Simulation summary

HSEsol predicts that monoclinic tungsten trioxide [P2₁/c] has a heat of formation of -2.2 eV per atom. Experimentally, WO3 (P21/c) has a formation enthalpy of -200.8 kcal/mol (yellow, 298 K). HSE06, corrected for spin-orbit coupling gives HgCdSBr [Cmmm] a heat of formation of -0.3 eV per atom. rev-vdW-DF2 gives Fe2P-type Pt2Ge [P-62m] a heat of formation of -0.3 eV per atom. HSE06+D3 gives tantalum nickel sulfide [Cmcm] a heat of formation of -1.0 eV per atom. rVV10 gives europium phosphate [P2₁/c] a heat of formation of -2.9 eV per atom. Experiment gives EuPO4 (P21/c) a formation enthalpy of -1870 kJ/mol (powder, 298 K, oxide melt solution calorimetry). DFT (r2SCAN) predicts that hexagonal Mn₅Si₃ [P6₃/mcm] has a heat of formation of -0.4 eV per atom. In experiments on it, the formation enthalpy is -0.26019 eV/atom (298 K). r²SCAN0 predicts that CuMnO2 [C2/m] has a heat of formation of -1.6 eV per atom. DFT-PBE predicts that LuCd4O(BO3)3 [Cm] has a heat of formation of -2.0 eV per atom. DFT-PBEsol predicts that lanthanum hexaboride [Pm3̄m] has a heat of formation of -0.6 eV per atom. When LaB6 (Pm-3m) is measured, the formation enthalpy is -400.4 kJ/mol, or -0.5928 eV/atom (298 K, solution calorimetry in Pt). PBE0 gives MgS [F-43m] a heat of formation of -1.6 eV per atom. As measured, MgS (Fm-3m) has a formation enthalpy of -346 kJ/mol (298.15 K). OFR2 gives triclinic thallium antimony sulfide a heat of formation of -0.4 eV per atom. DFT (r2SCAN) predicts that tetragonal sodium borohydride [P4₂/nmc] has a heat of formation of -0.4 eV per atom. As measured, NaBH4 (Fm-3m) has a formation enthalpy of -188.6 kJ/mol (298 K). rev-vdW-DF2 gives C15 RbBi₂ a heat of formation of -0.4 eV per atom. revPBE gives zircon-type ZrSiO₄ a heat of formation of -2.9 eV per atom. Experimentally, it has a formation enthalpy of -2033.4 kJ/mol (zircon, 298 K). rVV10 gives 211 MAX phase vanadium aluminum carbide a heat of formation of -0.5 eV per atom. In experiments on V2AlC (P63/mmc), the formation enthalpy is -188.3 kJ/mol (298 K, from measured equilibrium temperature). revPBE gives silver aluminum telluride [I4̄2d] a heat of formation of -0.4 eV per atom. vdW-DF3-opt2 predicts that GdScS₃ [Pnma] has a heat of formation of -2.1 eV per atom. BLYP predicts that monoclinic potassium chlorate [P2₁/m] has a heat of formation of -0.7 eV per atom. As measured, KClO3 (P21/m) has a formation enthalpy of -391 kJ/mol (298 K). MS2 predicts that lanthanum copper oxytelluride [P4/nmm] has a heat of formation of -1.9 eV per atom. DFT-PBE gives phosphoric acid [P2₁/c] a heat of formation of -1.5 eV per atom. As measured, it has a formation enthalpy of -1279 kJ/mol, or -1.657 eV/atom (monoclinic). rVV10 gives tetragonal FeTe [P4/nmm] a heat of formation of 0.0 eV per atom. SCAN predicts that Bi₂Hg₃S₂Cl₈ [C2/m] has a heat of formation of -0.8 eV per atom. r²SCANh predicts that RbSb [P212121] has a heat of formation of -0.6 eV per atom. In the lab, RbSb (P212121) shows a formation enthalpy of -100 kJ/mol (298.15 K, National Bureau of Standards selected value). DFT-PBE gives Na3AlF6 [P21/c] a heat of formation of -3.1 eV per atom. When Na3AlF6 (P21/c) is measured, the formation enthalpy is -3318 kJ/mol, or -3.4389 eV/atom (cryolite, 298 K). r²SCAN+D4 predicts that 2H-WSe2 [P63/mmc] has a heat of formation of -0.6 eV per atom. Experiment gives it a formation enthalpy of -185.3 kJ/mol, or -0.6402 eV/atom (298 K). DFT (r2SCAN) predicts that gadolinium monosilicide [Pnma] has a heat of formation of -0.8 eV per atom. r²SCAN+D3 predicts that double perovskite strontium yttrium tantalate has a heat of formation of -3.5 eV per atom. BEEF-vdW, with its ensemble's spread predicts that monoclinic HfO2 [P21/c] has a heat of formation of -3.5 eV per atom. In the lab, it shows a formation enthalpy of -1145 kJ/mol (monoclinic). PBE+D3 gives FeSi-type RuGe a heat of formation of -0.3 eV per atom. r²SCAN+rVV10 predicts that α-MnAs [P63/mmc] has a heat of formation of -0.5 eV per atom. Experimentally, it has a formation enthalpy of -59.9 kJ/mol (powder). optB86b-vdW gives chalcopyrite cadmium silicon phosphide a heat of formation of -0.2 eV per atom. Measurements on it find a formation enthalpy of -108.8 kJ/mol. DFT (r2SCAN) gives zinc germanate [R3̄] a heat of formation of -1.7 eV per atom.